Computed values

HfWVC3 (P-3m1, #164), P-3m1 configuration, 33% heteroatomic pairs
functional: PET-OMat-S (machine-learned potential)
formation energy per atom: -0.4 eV/atom

Hf4ZrC2N3 (Imm2, #44), +1.5% isotropic strain within the (001) plane
functional: GGA-PBE
electronic density of states near the Fermi level (within about 0.2 eV): 0.247 states/eV per atom
strain-induced change in total energy: 8.940 meV/atom
mean in-plane stress (negative in compression): 7.840 GPa

Sr2ZrNbO6 (P4/mmm, #123)
functional: SevenNet-0 (machine-learned potential)
G_VRH: 71.48 GPa
isotropic Young's modulus in the Voigt–Reuss–Hill (VRH) scheme: 186.2 GPa
elastic tensor component C11: 301.9 GPa
elastic tensor component C12: 80.85 GPa
elastic tensor component C13: 85.93 GPa
elastic tensor component C33: 303.8 GPa

GaAl3O6 (R-3, #148), R-3 configuration, 50% heteroatomic pairs
functional: GGA-PBE
volumetric mass density: 4.508 g/cc
average nearest-neighbour interatomic distance: 1.883 Å
lattice parameter a: 4.872 Å
c-axis length: 26.52 Å

Pb3ZrHf2O9 (Amm2, #38)
functional: SevenNet-l3i5 (machine-learned potential)
cell volume per atom: 15 Å³/atom

Pd3Nb2Se8 (Pbam, #55), uniaxial strain ε = -3.6% along [100]
functional: GGA-PBEsol
remark: doubtful: the k-points may have missed a band edge, or a crossing of bands
harmonic average of the effective mass of holes over crystal directions: 0.852 m0

SnGeSi4O12 (C2, #5), +1% isotropic strain within the (001) plane
functional: revPBE+D3
electron band mass: 0.70 m0

Zn3STe2 (C222, #21), +2.4% isotropic strain within the (001) plane
functional: Stillinger-Weber (force field)
strain-induced change in total energy: 8.557 meV/atom
mean in-plane stress (negative in compression): 2.154 GPa

rhombohedral perovskite LAO, P = 3 GPa
functional: MACE-MPA-0 (machine-learned potential)
cell volume per atom: 11 Å³/atom
expt.: LaAlO3 (R-3c) at ambient pressure: volume = 11.05 Å³/atom (diffraction)

Sc2GeSiO7 (Cm, #8)
functional: GW (G₀W₀@PBE)
theoretical smallest valence-to-conduction band gap at the same k-point: 7.114 eV

MoCrBi4 (C2)
functional: LDA
electronic density of states near the Fermi level (within about 0.4 eV): 0.899 states/eV per atom
highest spin moment of any atom: 2.903 μ_B

CaHfH6 (R-3m, #166)
functional: PET-OMat-S (machine-learned potential)
cell volume per atom: 8 Å³/atom

DyLaNi10 (Immm, #71)
functional: GGA-PBE
formation energy per atom: -0.3 eV/atom

Ti3IrSi4 (Pm, #6), +0.8% isotropic strain within the (001) plane
functional: r²SCAN
electronic density of states near the Fermi level (within about 0.2 eV): 0.478 states/eV per atom
strain-induced change in total energy: 1.380 meV/atom
mean in-plane stress (negative in compression): 2.087 GPa

GeSi5C6 (Cm, #8)
functional: GFN1-xTB (tight binding)
electron band mass: 0.42 m0

O3-sodium titanium disulfide (R-3m, #166)
functional: r²SCAN
theoretical electronic band gap: 0.0 eV